Computed values

| Formula | Symmetry | Case | Functional | Remark | Result | experiment |
|---|---|---|---|---|---|---|
| Ba2HgH6 | I4/mmm | - | PET-OMAD-S (machine-learned potential) | - | elastic constant C44 26.05 GPa; Poisson's ratio (Hill average) 0.243; longitudinal speed of sound in a polycrystal 3.144 km/s; transverse speed of sound in a polycrystal 1.833 km/s; elastic Debye temperature 249.3 K | - |
| orthorhombic CsSnI2Br | Imma | C2/m order | GGA-PBEsol | - | volume 43 Å³ per atom | - |
| orthorhombic ordered Sc0.5In0.25Ga0.25N | Cmmm | - | GGA-PBE | - | elastic Debye temperature 646.8 K | - |
| SnZrSe2Te2 | - | nanosheet, +1.2% biaxial strain in its plane | GGA-PBE | - | energy relative to the unstrained cell 2.386 meV/atom; mean in-plane stress, positive in tension 0.690 N/m | - |
| GeSiC2 | R3m | on the lattice of SnSiC2 | GGA-PBEsol | - | calculated smallest direct gap 2.589 eV | - |
| FePdB2 | Amm2 | - | r²SCAN | - | net moment 0.5 μB per atom | - |
| monoclinic Li2ScAsS4 | C2/m | - | MACE-MPA-0 (machine-learned potential) | - | lowest optical phonon at the zone centre (negative if imaginary) -76.90 cm⁻¹ | - |
| tetragonal ordered AlP0.4As0.4Sb0.2 | I-4m2 | - | GGA-PBE | - | volume 24 Å³ per atom | - |
| ZnCNi3 | Pm-3m | on the lattice of MgCNi3 | GGA-PBE | - | mean distance to the nearest neighbour 2.068 Å; mean distance from the Zn site to its 12 nearest neighbours 2.701 Å | - |
| rocksalt NdS | - | -1.2% uniaxial strain along [001] | PBEsol+U | doubtful: the cell isn't fully relaxed | density of states within about 0.2 eV of the Fermi level 1.014 states/eV per atom; mean Fermi velocity 1.659 10⁵ m/s; spin polarisation near the Fermi level 82.07 %; largest spin moment on one atom 3.498 μB; energy relative to the unstrained cell 302.1 meV/atom; uniaxial stress, positive in tension -10.55 GPa | - |
| zinc-blende SiGe | F-43m | - | GW (G₀W₀@LDA) | - | calculated smallest direct gap 2.251 eV | - |
| Li2WO3 | C2/c | - | PET-OMat-S (machine-learned potential) | doubtful: it relaxed to a cell whose proportions differ from the given one's by over 8% | bulk modulus 99 GPa | - |
| C15 HfW2 | Fd-3m | - | r²SCAN | - | density 16.61 g/cm³; mean distance to the nearest neighbour 2.837 Å; lattice constant a 7.587 Å; mean distance from the W site to its 6 nearest neighbours 2.682 Å | density = 17.03 g/cm³ (Cu2Mg type), a = 7.571 Å (diffraction) |
| tetragonal YPb2TaO6 | P4/mmm | - | revPBE | - | calculated band gap 1.8 eV | - |
| CsKCl2 | R-3m | at 2 GPa | GGA-PBEsol | - | calculated band gap 5.2 eV | - |
| ZrW3C2 | P63/mmc | - | SevenNet-0 (machine-learned potential) | - | energy of formation 0.0 eV per atom | - |
| rhombohedral Li6TeO6 | R-3 | +3.6% biaxial strain in the (0001) plane | GLLB-SC | - | mean electron mass 0.85 electron masses | - |
| trigonal ScAl4BN6 | P3m1 | - | GGA-PBEsol | - | calculated band gap 2.3 eV | - |
| rhombohedral Pb2SiC | R3m | - | DFT-LDA | - | volume 23 Å³ per atom | - |
| hexagonal close-packed Al | - | - | PET-MAD-S 1.6 (machine-learned potential) | without LO-TO splitting | top optical phonon 331 cm⁻¹ | - |
| trigonal GaAl2P3 | P3m1 | - | DFT-LDA | - | volume 20 Å³ per atom | - |
| tetragonal LaZnSbS | P4/nmm | - | SevenNet-l3i5 (machine-learned potential) | doubtful: it relaxed to a cell whose proportions differ from the given one's by over 8% | shear modulus (Hill average) 6.95 GPa; Young's modulus (Hill average) 19.98 GPa; elastic constant C11 80.14 GPa; elastic constant C12 73.19 GPa; elastic constant C13 51.47 GPa; elastic constant C33 45.78 GPa | - |
| tetragonal GeCO4 | P4/nbm | on the lattice of SnCO4 | GGA-PBE | - | mean distance to the nearest neighbour 1.546 Å; mean distance from the Ge site to its 8 nearest neighbours 2.242 Å | - |
| tetragonal CaAg2GeO4 | I-42m | - | PBE0@PBE | - | calculated smallest direct gap 2.708 eV | - |